First-principles data

- brownmillerite-type Sr₂Co₂O₅ (space group Ima2, #46): r2SCAN+U, Reuss's bound at 300 K bulk modulus 97 GPa
- NaClO₃ (space group P2₁3, #198): rev-vdW-DF2 lattice constant a 6.570 Å; vs measured: a = 6.58 Å (G0_1 (NaClO3 type), diffraction)
- CeSi (space group Pnma): MS2 spin moment of Ce 0.95 μB
- ZrSe₃ (space group P2₁/m, #11): PBE (remark: of the electrons alone, at long wavelengths) refractive index 3.06, birefringence 1.27
- Mn4Nb2O9 (space group P-3c1): PBEsol energy of formation -2.0 eV/atom
- orthorhombic WTe₂: SCAN volume 27 Å³/atom
- monoclinic Sr₂CaWO₆, on the r2SCAN structure: G0W0 from r2SCAN theoretical band gap 5.2 eV; vs measured: band gap = 3.51 eV (double perovskite, powder, optical gap quoted from earlier work)
- MgGa2S4 (space group C2/c): r2SCAN static permittivity 9
- CuSiO3·H2O (space group R-3): RPBE volume 11 Å³/atom; vs measured: volume = 9.34 Å³/atom (diffraction)
- hexagonal WC (space group P-6m2): SCAN energy of formation -0.1 eV/atom; vs measured: formation enthalpy = -38 kJ/mol (298 K)
- La₃S₄ (space group I-43d, #220): SCAN lattice constant a 8.745 Å; vs measured: a = 8.7 Å (diffraction)
- ZnAl₂O₄ spinel (space group Fd-3m, #227): HSE06 (remark: of the electrons alone, at long wavelengths) refractive index 1.77, birefringence 0.000; vs measured: refractive index = 1.78 (gahnite, at 589 nm)
- tetragonal perovskite PbTiO₃: r2SCAN0 energy of formation -2.6 eV/atom; vs measured: formation enthalpy = -1198.7 kJ/mol (macedonite, 298.15 K)
- double perovskite Ba₂GdNbO₆ (space group I4/m, #87): r2SCAN0 energy of formation -3.4 eV/atom
- EuSe₂ (space group I4/mcm, #140): HSE06 theoretical band gap 0.8 eV
- La3CuO2S3 (space group Pnma): PBE lattice constant a 14.088 Å, lattice constant b 3.944 Å, lattice constant c 12.582 Å; vs measured: a = 14.032, b = 3.934, c = 12.521 Å (diffraction, on the paper's own axes)
- Heusler Cu₂NiSn: optB86b-vdW lattice constant a 6.028 Å; vs measured: a = 5.966 Å
- Be₂SiO₄ (space group R-3, #148): HSEsol lattice constant a 12.395 Å, lattice constant c 8.190 Å; vs measured: a = 12.438, c = 8.231 Å (phenakite)
- L12 FeNi₃ (space group Pm-3m, #221): rev-vdW-DF2 energy of formation -0.1 eV/atom
- fluorite-type LuH2 (space group Fm-3m): r2SCAN cohesive energy 3.74 eV per atom
- CsGdCdSe₃ (space group Cmcm, #63): B3LYP theoretical band gap 3.3 eV; vs measured: band gap = 2.54 eV (single crystal, (001) face)
- γ-CuBr (space group F-43m, #216): r2SCANh theoretical least direct gap 1.79 eV; vs measured: band gap = 3.08 eV (γ, cubic, direct, at low temperature)
- rock-salt LiBr (space group Fm-3m): rev-vdW-DF2 energy of formation -1.6 eV/atom; vs measured: formation enthalpy = -83.9 kcal/mol, or -1.82 eV/atom (NaCl type, 298 K)
- CoP (space group Pnma): r2SCAN0 spin moment of Co 1.11 μB
- Ni₃TeO₆ (space group R3, #146): optB88-vdW theoretical least direct gap 0.42 eV; vs measured: band gap = 2.6 eV (single crystal, optical transmittance)
- BaMgF₄ (space group Cmc2₁, #36): optB88-vdW, Reuss's bound, as under hydrostatic pressure bulk modulus 56 GPa; vs measured: bulk modulus = 60.65 GPa (orthorhombic, 293 K, adiabatic, Hill average of single-crystal constants, ultrasonic pulse)
- baddeleyite (ZrO₂): r2SCAN+D4 bulk modulus 180 GPa; vs measured: bulk modulus = 159 GPa (powder, 298 K, synchrotron X-ray diffraction under hydrostatic pressure)
- LiCu₃TiS₄ (space group P-43m, #215): r2SCANh theoretical least direct gap 2.84 eV
- tetragonal Nb₅Ge₃: HSE06+D3 volume 16 Å³/atom
- D03 Fe₃Ga: optB86b-vdW elastic constant C33 204 GPa, elastic constant C44 142 GPa, elastic constant C66 142 GPa
- rhombohedral Bi₂Te₃: PBE0 (remark: without LO-TO splitting) top optical phonon 150 cm-1; vs measured: highest zone-centre phonon = 134 cm⁻¹ (tetradymite, Raman spectroscopy)
- Na₃VB₆O₁₃ (space group P2₁2₁2₁, #19): r2SCAN theoretical least direct gap 3.85 eV